formula	symmetry	case	functional	remark	result	experimental value
CsCuCl2F	I4/mmm	-	r2SCAN+U+rVV10	-	magnitude of the Cl quadrupole coupling constant 35.2 MHz; frequency of the uppermost Cl NQR line 17.7 MHz; electric field gradient Vzz at F 13.0 ×10²¹ V/m²; (Vxx − Vyy)/Vzz at the F site 0.00	-
Sr2PdCu3Ga4	P-4m2	-	r2SCAN	-	reflectivity for light of wavelength 450 nm 64 %; reflectivity for light of wavelength 550 nm 74 %; reflectivity for light of wavelength 633 nm 77 %; reflectivity for light of wavelength 650 nm 77 %	-
Ca2Pd2AgIn5	P4/mbm	-	r2SCAN	-	reflectivity for light of wavelength 450 nm 63 %; reflectivity for light of wavelength 550 nm 71 %; reflectivity for light of wavelength 633 nm 72 %; reflectivity for light of wavelength 650 nm 72 %	-
LaAu2Sn	P6_3/mmc	-	r2SCAN	-	hyperbolic window width 0.00 eV; average interband contribution to Im(ε) in the 800–2500 nm range 34	-
Ti3TaTe8	R-3m	-	r2SCAN+rVV10	-	total DOS at the Fermi energy calculated with SOC 0.45 per eV per atom	-
ordered NiSe0.75S0.25	Pmn2_1	-	r2SCAN	-	Ni 3d contribution to N(EF) in states per eV per Ni atom 0.79; Se 4p contribution to N(EF) in states per eV per Se atom 0.57; S 3p contribution to N(EF) in states per eV per S atom 0.25	-
wurtzite CoO	-	-	r2SCAN+U shifted to the HSE06 gap	-	zero-frequency electronic refractive index 2.02; high-frequency dielectric constant 4.08; 589 nm refractive index 2.09; birefringence Δn at long wavelengths 0.023; double refraction for 589 nm light 0.025; energy at which direct absorption first reaches 1 per micrometre 3.40 eV	CoO (B1, Fm-3m): refractive index = 2.33 (at 589 nm); CoO (Fm-3m): electronic permittivity = 4.98 (295 K, infrared reflectivity)
Th2CmO6	P-3m1	-	r2SCAN	-	enthalpy of formation -3.79 eV/atom	-
Ra3CaTa2O9	P-3m1	-	r2SCAN	-	ab-plane effective electron mass 0.82 m0; me* along c 1.2 m0	-
CoNiPd2	P4/mmm	-	r2SCAN	-	occupation n_3d per Co atom 7.6; Co 3d-band center vs. EF (occupied states) -2.92 eV; occupation n_3d per Ni atom 8.8; Ni 3d-band center vs. EF (occupied states) -1.80 eV; occupation n_4d per Pd atom 9.3; Pd 4d-band center vs. EF (occupied states) -3.33 eV	-
WMn2Pt9	P4/mmm	-	r2SCAN	-	elastic tensor component C11 345 GPa; elastic tensor component C12 194 GPa; elastic tensor component C13 195 GPa; elastic tensor component C33 335 GPa; elastic tensor component C44 122 GPa; elastic tensor component C66 125 GPa	-
SrPd3Sb	Imma	recoil-free γ-ray resonance absorption by antimony-121	r2SCAN	-	isomer shift (IS) at the Sb site relative to InSb 2.32 mm/s; quadrupole coupling eQV_zz at the Sb site -5.27 mm/s; electric field gradient Vzz at Sb 12.0 ×10²¹ V/m²; (Vxx − Vyy)/Vzz at the Sb site 0.25	-
SnW3(PO4)6	P1	-	HSE06	-	calculated Eg (direct) 1.26 eV	-
C4H6FO6Tb	C2/m	-	r2SCAN+rVV10 shifted to the HSE06 gap	-	zero-frequency electronic refractive index 1.61; high-frequency dielectric constant 2.59; 589 nm refractive index 1.62; birefringence Δn at long wavelengths 0.147; double refraction for 589 nm light 0.154; V-number 64	-
CuScOS	P2221	-	r2SCAN	-	me* along c 0.68 m0; electron effective mass along a 0.69 m0; me*[010] 19 m0	-
Ba2PmAg5S6	C2/m	-	r2SCAN	4f levels left out	calculated Eg 1.53 eV	-